| Crystal | Symmetry | Case | Functional | Remark | Result | experimental value |
|---|---|---|---|---|---|---|
| WMoSe<sub>4</sub> (tungsten molybdenum selenide) | Pmmn | (010) biaxial strain, ε = -0.5% | GFN1-xTB (tight binding) | - | hole mass (harmonic mean over directions) 1.121 m_e; energy relative to the unstrained cell 0.513 meV/atom; mean in-plane stress, positive in tension -0.865 GPa | - |
| MgCdSn<sub>2</sub>O<sub>6</sub> (magnesium cadmium tin oxide) | R3 | (10-10) biaxial strain, ε = +1.5% | GGA-PBEsol | - | volume 12 Å³ per atom | - |
| HfRuTi<sub>2</sub>O<sub>8</sub> (hafnium ruthenium titanium oxide) | P2 | in the HfZrTi<sub>2</sub>O<sub>8</sub> lattice | GGA-PBE | doubtful: the average over energy may be far from the value at the Fermi level itself, and can even change the other way | spin polarisation near the Fermi level -82.37 % | - |
| Ge<sub>3</sub>Si | P-4m2 | (100) biaxial strain, ε = -2% | GFN1-xTB (tight binding) | - | volume 23 Å³ per atom | - |
| CdZnO2 | P3m1 | - | GGA-PBEsol | - | volume 14 Å³ per atom | - |
| TaMo3S5Se3 | P3m1 | - | rev-vdW-DF2 | - | volume 19 Å³ per atom | - |
| InCuSe | Cmme | - | LDA | - | formation energy 0.1 eV per atom | - |
| Mn2AsBr | P3m1 | - | rVV10 | - | formation energy -0.1 eV per atom | - |
| rock salt GeSe | - | - | LDA | - | volume 21 Å³ per atom | GeSe (Pnma): volume = 22.91 Å³/atom (diffraction) |
| Li2NbSe2 | P-4m2 | on the lattice of Li2CrSe2 | WC | - | density of states within about 0.2 eV of the Fermi level 1.049 states/eV per atom | - |
| K<sub>3</sub>NaCr<sub>2</sub>O<sub>8</sub> (potassium sodium chromium oxide) | P-3m1 | at 6 GPa | PET-OMat-S (machine-learned potential) | - | volume 14 Å³ per atom | K3NaCr2O8 (P-3m1) at ambient pressure: volume = 15.97 Å³/atom (diffraction) |
| TaNbC<sub>2</sub> (tantalum niobium carbide) | P-6m2 | -2.4% (0001) biaxial strain, out-of-plane dimension fixed | LDA | - | density of states within about 0.2 eV of the Fermi level 0.718 states/eV per atom; mean Fermi velocity 3.802 10⁵ m/s; energy relative to the unstrained cell 30.29 meV/atom; mean in-plane stress, positive in tension -19.05 GPa | - |